Simulation summary

| Compound | Space group | Case | observed | Method | Remark | Theoretical bandgap [eV] |
|---|---|---|---|---|---|---|
| Zr<sub>2</sub>N<sub>2</sub>O | I4/mmm | ε<sub>biax</sub> = +1.6% in the (001) plane, all other strains zero | - | r2SCAN meta-GGA | - | 1.94 |
| V<sub>5</sub>Ni | Cmmm | - | - | HISS | - | 0.00 |
| In<sub>2</sub>O<sub>3</sub> | R3m | - | In2O3 (Ia-3): band gap = 2.95 eV (ceramic, diffuse reflectance) | DD-r2SCANH | - | 2.80 |
| SrBi<sub>2</sub>ZrO<sub>6</sub> | R3 | under 4 GPa pressure | - | evGW@r2SCAN | - | 4.37 |
| In<sub>2</sub>Ga<sub>4</sub>AlSb<sub>7</sub> | Imm2 | - | - | HSE06 hybrid DFT | - | 0.70 |
| Zr<sub>3</sub>As | Pm-3n | - | - | HSE06 hybrid DFT | - | 0.00 |
| CsTlIn2Cl4 | P2/m | - | - | GW (G0W0@HSE06) | - | 3.97 |
| Ga<sub>5</sub>P<sub>2</sub>Sb<sub>3</sub> | Imm2 | - | GaP0.40Sb0.60 (alloy, zinc blende, F-43m): band gap = 1.04 eV (film, 300 K, spectroscopic ellipsometry) | HISS+SOC | - | 1.03 |
| Cs2Pd2CoS4 | Fmmm | - | - | N12 | doubtful: the gap is so narrow that the bands may be crossed or inverted | 0.09 |
| hexagonal YSi<sub>2</sub> | - | under uniaxial strain of -0.8% in the [0001] direction | unstrained YSi2 (phase not stated): band gap = 0 eV (metallic, no gap) | MN12-SX | - | 0.00 |
| K2In2SiGe3O12 | P1 | - | - | HLE16 | - | 3.60 |
| Pb<sub>2</sub>O<sub>3</sub> | R-3 | - | - | DFT-LDA | - | 1.13 |
| NbMnRuIr | F-43m | +1% biaxial strain in the (111) plane | - | HSE12s | - | 0.00 |
| TaRuNiCu | Pmmm | biaxially strained by -2.4% in the (001) plane | - | HSE06 hybrid DFT | - | 0.00 |
| Zr<sub>3</sub>NbO<sub>8</sub> | P-43m | - | - | HSE06 hybrid DFT | - | 0.00 |
| Pb<sub>3</sub>Bi<sub>2</sub>Te<sub>6</sub> | R-3m | - | - | DD-r2SCANH+SOC | doubtful: the gap is so narrow that the bands may be crossed or inverted | 0.03 |
| Ba<sub>2</sub>Ta<sub>2</sub>O<sub>7</sub> | Imma | shear strain of +2.4% between the [001] and [010] directions | - | DD-r2SCANH | - | 5.24 |
| ScInO<sub>3</sub> | P6<sub>3</sub>/mmc | - | - | DFT (PBEsol) | - | 2.04 |
| GaAlN<sub>2</sub> | Pmmn | biaxially strained by -1% in the (100) plane | - | rSCAN | - | 2.90 |
| Ag<sub>2</sub>VPO<sub>6</sub> | C2/m | under 2 GPa pressure | - | r2SCAN-L | - | 1.82 |
| CaLu<sub>2</sub>SbN | P4/mmm | - | - | HISS+SOC | - | 0.00 |
| In<sub>2</sub>Si<sub>2</sub>S<sub>3</sub>O<sub>3</sub> | P1 | - | - | DD-r2SCANH | - | 3.15 |
| SeOF<sub>2</sub> | Pca2<sub>1</sub> | under 4 GPa pressure | - | HSE06+D3(BJ) | - | 5.10 |
| Ca<sub>2</sub>Zn<sub>2</sub>S<sub>3</sub>Se | Pm | - | - | HSE06 hybrid DFT | - | 2.62 |
| MgZn<sub>2</sub>S<sub>2</sub>Se | Imm2 | with the lattice vectors of CdZn<sub>2</sub>S<sub>2</sub>Se | - | DFT-LDA | - | 1.68 |
| Y<sub>2</sub>Sc<sub>2</sub>InN<sub>5</sub> | Immm | - | - | DFT-LDA | - | 0.52 |
| BaMgTe<sub>2</sub> | Cmcm | - | - | DFT (PBEsol) | - | 1.24 |
| HgGa<sub>2</sub>SeTe<sub>3</sub> | P1 | - | - | B1WC | - | 1.47 |
| CaPdAl | P4/nmm | - | - | WC | - | 0.00 |
| BaSr2CaS4 | P2/m | - | - | HSE06 hybrid DFT | - | 3.31 |
| Pd<sub>2</sub>NiSi<sub>6</sub> | P-3m1 | - | - | mBEEF | - | 0.00 |
| SrCuF4 | I4/mcm | - | - | HSE06 hybrid DFT | - | 5.26 |